Simulation summary

GdVO4 (space group I41/amd), Ge substituting for V, 16.7% Ge / DFT (PBE) / lattice constant a 7.276 angstrom / cell parameter along the c axis 6.403 angstrom / ⟨d⟩ from the doped site to its 4 NNs 1.773 angstrom / relative change in volume per atom 0.304 %
Pt3Ag2 (space group C2/m, no. 12), (001) surface, film thickness 9.0 Å / DFT (PBEsol) / calculated energy gap 0.0 eV
clinopyroxene MgGeO3 / rigid-ion Morse (force field) / mean atomic volume 12 Å³/atom [measured: volume = 10.88 Å³/atom (293 K, diffraction)]
beta-Si3N4 / DFT (r2SCAN) (remark: doubtful) / ΔHf -1.3 eV atom⁻¹ [measured: formation enthalpy = -828 kJ/mol, or -1.226 eV/atom (powder, 298.15 K, fluorine combustion calorimetry)]
C54 TiSi2, substitutional In impurity at the Si site (In_Si), +2.4% (001) epitaxial strain, dopant fraction 1/24 / DFT (PBE) / substitution energy E_sub 1.6 eV
W2Ti2C3Si (space group P-3m1, no. 164) / DFT (r2SCAN) / lattice constant a 3.079 angstrom / cell parameter along the c axis 22.42 angstrom
HfTiO4 (space group I41md, no. 109), (110) surface, film thickness 7.1 Å / DFT (PBEsol) / calculated direct band gap 2.622 eV
Sn2Si4C5Ge (space group Pm, no. 6), substitutional In impurity at the Sn site (In_Sn) (4-fold site), 1 out of 4 / DFT-LDA / DOS within ~0.4 eV of EF 0.103 states/eV per atom
Co2Al5 (space group P63/mmc, no. 194), substitutional Zn impurity at the Al site (Zn_Al) (next to 10 Al and 3 Co), 1 out of 20 / DFT (r2SCAN) / substitution energy E_sub 0.6 eV
BeCdSn2P4 (space group I-4, no. 82), (100) surface, film thickness 5.7 Å / PBE+D3 / calculated direct band gap 1.088 eV
Fe5CoNi4 (space group P2/m, no. 10), (110) surface, film thickness 8.5 Å / WC (remark: doubtful: it includes the strain energy of another functional's geometry) / surface formation energy 3.2 J/m2
In, (001) slab, ~7 Å thick, outermost In replaced by Fe / DFT (PBE) / calculated energy gap 0.0 eV
GeSi5 (space group C2/m), Ga substituting for Ge, 1 in 6 / DFT (PBEsol) / lattice constant a 6.673 angstrom / cell parameter along the c axis 6.395 angstrom / relative change in volume per atom 0.022 %
InAlAsP (space group P3m1, no. 156), neutral P-on-Al antisite defect (P_Al), 36 atoms per supercell, pure elements as reference / DFT (PBE) / formation energy 2.5 eV
YScN2 (space group P4/mmm, no. 123), (110) surface, film thickness 9.5 Å / DFT (PBE) / ionisation energy 3.2 eV
Sr3CaZn2W2O12 (space group P1, no. 1) / DFT-LDA (remark: doubtful) / electron effective mass 1.98 mₑ